DFT (r2SCAN) predicts that YPd₂Cd in P6₃/mmc, hexagonal (at 9 GPa) has a lattice parameter a of 4.480 Å, a unit-cell edge length c of 8.571 Å, a ρ_calc of 9.233 g/cc, an average nearest-neighbor distance of 2.746 Å and an average distance from the Cd site to its 6 nearest neighbors of 2.695 Å.

WC predicts that SrCa₅O₆ in C2/m, monoclinic has a computed bandgap energy of 3.48 eV.

MACE-MPA-0 (machine-learned potential) predicts that LaIrH₆ in R3̄m, rhombohedral (remark: without LO-TO splitting) has a top zone-centre optical mode of 2112 cm⁻¹.

WC predicts that Rb2AuF in R-3m has an E_form of -1.32 eV per atom.

DFT (r2SCAN) gives Ca3SSe2 in Immm an orientationally averaged effective hole mass (harmonic average) of 0.495 m_e, a Voigt–Reuss–Hill shear modulus of 38.12 GPa, a VRH-averaged elastic modulus E of 92.84 GPa, a ν_VRH of 0.218 and a speed of sound (longitudinal, polycrystalline) of 5.571 km s⁻¹.

DFT (r2SCAN) gives ZrCu₂Hg in Fm3̄m, cubic (on the lattice of ZrCu2Zn) an average DOS within approximately ±0.2 eV of the Fermi level of 0.297 states/eV per atom and a ⟨v_F⟩ of 6.016 10⁵ m/s.

Measurements on PbS (rocksalt, Fm-3m) at ambient pressure find a smallest direct gap of 0.41 eV (300 K). DFT (LDA) predicts that PbS in P2₁/m, monoclinic (at 1.5 GPa) has a computed minimum vertical band gap of 0.635 eV.

hybrid DFT (HSE06) predicts that KB₂TaO₆ in R3̄, rhombohedral has a computed minimum vertical band gap of 5.099 eV.

DFT-PBEsol gives ZrNiCuAl in F4̄3m, cubic an average DOS within approximately ±0.2 eV of the Fermi level of 0.441 states/eV per atom, a ⟨v_F⟩ of 3.764 10⁵ m/s, a Voigt–Reuss–Hill shear modulus of 51.85 GPa, a VRH-averaged elastic modulus E of 139.8 GPa, a stiffness matrix element C11 of 205.9 GPa and a stiffness matrix element C12 of 127.8 GPa.

DFT (r2SCAN) gives Nb₆C₂ON₃ in Cm, monoclinic (+2.4% biaxial strain in the (001) plane) a softest optical mode frequency at q = 0 (negative if unstable) of 175.8 cm⁻¹.

HISS predicts that ordered Cd₀.₅Hg₀.₅Se in I4̄2d, tetragonal has a computed minimum vertical band gap of 0.979 eV.

r²SCAN-L gives AgGeBi in P3m1, trigonal (on the lattice of AuGeBi) an average DOS within approximately ±0.2 eV of the Fermi level of 0.418 states/eV per atom and a ⟨v_F⟩ of 8.774 10⁵ m/s.

rVV10 predicts that P₂SSe₂ in C2/m, monoclinic has a softest optical mode frequency at q = 0 (negative if unstable) of -65.89 cm⁻¹.

DFT (r2SCAN) predicts that In₂GaAlP₃Sb in Cm, monoclinic (+1% biaxial strain in the (001) plane) has a volume of 25.3 Å³ per atom.

TM gives Fr₆Te₂SeS in P3, trigonal a volume of 47.9 Å³ per atom.

LDA (VWN) predicts that Nb₂VAu in P4/mmm, tetragonal has an average DOS within approximately ±0.2 eV of the Fermi level of 0.918 states/eV per atom and a ⟨v_F⟩ of 3.759 10⁵ m/s.

DFT (r2SCAN) gives WNi₂ in P6/mmm, hexagonal a Debye temperature from elastic constants of 399.0 K.

hybrid DFT (HSE06) predicts that TiMoAgAl in Pmmm, orthorhombic has a computed bandgap energy of 0.00 eV.

DFT-PBEsol gives La₃AlO in Pm3̄m, cubic an electron-phonon coupling strength λ of 0.298 and an electronic mean free path at T = 300 K of 8.361 nm.

DFT (r2SCAN) predicts that AlGa₃P₂Sb₂ in C2, monoclinic (-3% biaxial strain in the (100) plane, other dimensions held) has an energy difference ΔE with respect to the unstrained lattice of 23.13 meV per atom and a half-trace of the in-plane stress tensor (compression negative) of -5.443 GPa.

PET-OMAD-S+D3(BJ) (machine-learned potential) gives In₃GaTe₂SeS in Cm, monoclinic (+6.75% shear strain between [001] and [010]) (remark: without LO-TO splitting) a top zone-centre optical mode of 288 cm⁻¹.

PET-OMAD-S (machine-learned potential) gives Ba2AuBi in Fm-3m (remark: without LO-TO splitting) a top zone-centre optical mode of 84 cm⁻¹.

HSEsol predicts that ordered GaAs₀.₈Sb₀.₂ in I4̄m2, tetragonal (on the lattice of In5As4Sb) has a computed bandgap energy of 0.00 eV.

DFT-PBEsol predicts that RbBrF₂ in R3̄m, rhombohedral (-0.75% biaxial strain in the (0001) plane) has an energy difference ΔE with respect to the unstrained lattice of 0.168 meV per atom and a half-trace of the in-plane stress tensor (compression negative) of -0.134 GPa.

PBE0 predicts that Ag₂Cu₂TiS₄ in I4̄2m, tetragonal has a computed bandgap energy of 3.26 eV.

DFT (r2SCAN) predicts that HfZrSn₂S₈ in I4̄m2, tetragonal has an orientationally averaged effective hole mass (harmonic average) of 0.893 m_e.

DFT-PBEsol predicts that ScLiTe₂ in R3m, rhombohedral (remark: doubtful) has an ε_∞ (isotropic average) of 9.715 and an orientationally averaged refractive index in the long-wavelength limit of 3.117.

Experimentally, Fe3O4 (magnetite, Fd-3m) at ambient pressure has a highest zone-centre phonon of 664.9 cm⁻¹ (A1g Raman mode, Lorentzian fit, Raman spectroscopy). DFT (r2SCAN) predicts that Fe₃O₄ in Fd3̄m, cubic (at 5 GPa) (remark: doubtful; without LO-TO splitting) has a top zone-centre optical mode of 646 cm⁻¹.

MACE-MPA-0 (machine-learned potential) predicts that SrCo₂Ge₂ in I4/mmm, tetragonal (remark: without LO-TO splitting) has a top zone-centre optical mode of 258 cm⁻¹.

WC predicts that Ba₂CaAu in P4/mmm, tetragonal has an average DOS within approximately ±0.2 eV of the Fermi level of 1.103 states/eV per atom and a ⟨v_F⟩ of 3.122 10⁵ m/s.

When ZnTiO3 (R-3) is measured, the band gap is 3.1 eV. DD-RSH-CAM predicts that LiNbO3-type ZnTiO₃ has a computed minimum vertical band gap of 5.922 eV.

Experiment gives Sc2Si2O7 (C2/m) a volume of 11.47 Å³/atom (diffraction). rigid-ion Morse (force field) gives thortveitite (Sc₂Si₂O₇) a volume of 11.7 Å³ per atom.